DFT results

Crystal	Symmetry	Case	Theory	Remark	Result	observed
Sr2CrNpO6	C2/m, monoclinic	-	r²SCAN+U	-	mean atomic volume 13.4 Å^3/atom	-
Y2GaSi	P21/m, monoclinic	(10-1)-oriented surface	r²SCAN+rVV10	-	specific surface energy 1.12 J/m2	-
Zr3GeO8	I-42m, tetragonal	-	r²SCAN+rVV10	-	formation energy -3.34 eV per atom	-
perovskite-type YRh3B	-	-	DFT (r2SCAN)	-	mean atomic volume 14.6 Å^3/atom	volume = 14.44 Å³/atom (diffraction)
Ba3La2Ti2Nb2O15	P-3m1, trigonal	-	DFT (r2SCAN)	-	magnetization M 0.00 Bohr magnetons per atom	-
wurtzite CdS	P63mc, hexagonal	-	hybrid DFT (HSE06)	-	theoretical Eg^dir 2.23 eV; theoretical electronic band gap Eg with SOC included 2.21 eV	band gap = 2.42 eV (hexagonal), band gap = 2.42 eV (bulk)
BiAuO2	Cmcm, orthorhombic	-	a fit to the RPA's screening (on r²SCAN's bands)	-	inverse screening length 1.23 Å⁻¹	-
Fe4Co	I4/m, tetragonal	(210)-oriented surface	DFT (r2SCAN)	-	E_vac − EF 4.61 eV	-
Zn3Ni36RhO40	P-1, triclinic	-	r²SCANh	-	theoretical energy gap 1.89 eV	-
brucite Mg(OH)2	P-3m1, trigonal	-	DFT (r2SCAN)	-	mean atomic volume 8.0 Å^3/atom	volume = 8.15 Å³/atom (diffraction)
HfTaN3	Pnma, orthorhombic	-	hybrid DFT (HSE06)	-	lowest energy change on exchanging the positions of two dissimilar atoms 0.65 eV	-
Hg3BeSe4	I-42m, tetragonal	(001)-oriented surface	r²SCAN+rVV10	-	electron affinity (semilocal DFT) 5.07 eV; semi-local DFT ionization potential (IP) 5.37 eV	-
MoFe2B4	Immm, orthorhombic	-	DFT (r2SCAN)	-	formation energy -0.32 eV per atom	-
La3N2	P-3m1, trigonal	-	r²SCAN+D4	the magnetic order is undecided	magnetization M 0.14 Bohr magnetons per atom	-
Gd2MoO6	I41/acd, tetragonal	element: O, face: (1 1 0)	r²SCAN+U	-	surface oxygen vacancy formation energy 3.16 eV	-
cubic Laves phase LaMg2	-	(331)-oriented surface	DFT (r2SCAN)	-	specific surface energy 0.94 J/m2	-
Bi3O2S3	I4/mmm, tetragonal	Mg_{i}	r²SCAN+rVV10, against HSE06's band edges	-	donor ionisation energy (EC − ED) 0.02 eV; deepest defect energy level (above the VBM or below the CBM, whichever is closer) 0.26 eV	-
ZnHfN2	P3m1, trigonal	-	DD-r²SCANH with spin-orbit coupling	-	DD-r²SCANH Eg(min. direct) − Eg(fundamental) 0.32 eV	-
stannite Cu2ZnGeS4	I-42m, tetragonal	-	r²SCAN+rVV10	-	magnetization M 0.00 Bohr magnetons per atom	-
SrNdNi2Ge4	Amm2	(010) surface, no spin	DFT (r2SCAN)	-	E_vac − EF 3.75 eV	-
LaCuZnP2	P3m1, trigonal	elements: metals	DFT (r2SCAN)	-	lowest energy change on exchanging the positions of two dissimilar atoms -0.01 eV	-
Na2AgSb	Cmcm, orthorhombic	-	r²SCAN+rVV10, without spin-orbit coupling, averaged at 300 K, over all directions	-	⟨mh*⟩ 0.54 m_e	-
HgIn	R-3m	-	r²SCAN+rVV10	-	crystal density 10.54 g/cm³; energy relative to the most stable decomposition products -9 meV/atom; E_coh 1.72 eV per atom; total DOS at the Fermi energy 0.41 per eV per atom	-
TiNbB4	P6/mmm, hexagonal	(10-12)-oriented surface	DFT (r2SCAN)	-	ΔE_ads of undissociated NH3 at the r²SCAN level -0.97 eV	-
Ca2Bi10O17	P1	interstitial Li	the study of a defect (r²SCAN+rVV10, against HSE06's band edges)	-	formation energy of the defect with the Fermi level at mid-gap, under growth conditions that favour it 0.05 eV; interstitial E_f at EF = Eg/2 (elemental chemical potential) -2.01 eV	-
PbTiO3	Amm2, orthorhombic	-	hybrid DFT (HSE06)	-	theoretical Eg^dir 3.55 eV	-
ordered Ba0.75Sr0.25O	R3m, rhombohedral	-	r²SCAN0	-	mean atomic volume 20.1 Å^3/atom	-
GeTeSe	P21/m, monoclinic	(10-1)-oriented surface	r²SCAN+rVV10	-	specific surface energy 0.21 J/m2	-
Zr2AlSi	Amm2, orthorhombic	-	DFT (r2SCAN)	-	modulus of rigidity (G) 80 GPa; Young modulus 199 GPa	-
Ba2VSe4	P21/m, monoclinic	-	DFT (r2SCAN)	-	formation energy -1.74 eV per atom	-
Ni3(AsO4)2	Cmce	(001) surface, on: anion	r²SCAN+U	-	E_ads(H) on an anion -0.47 eV	-
Hf14ZrWO32	P1, triclinic	-	DFT (r2SCAN)	-	crystal density 9.88 g/cm³; energy relative to the most stable decomposition products 24 meV/atom; E_coh 7.70 eV per atom	-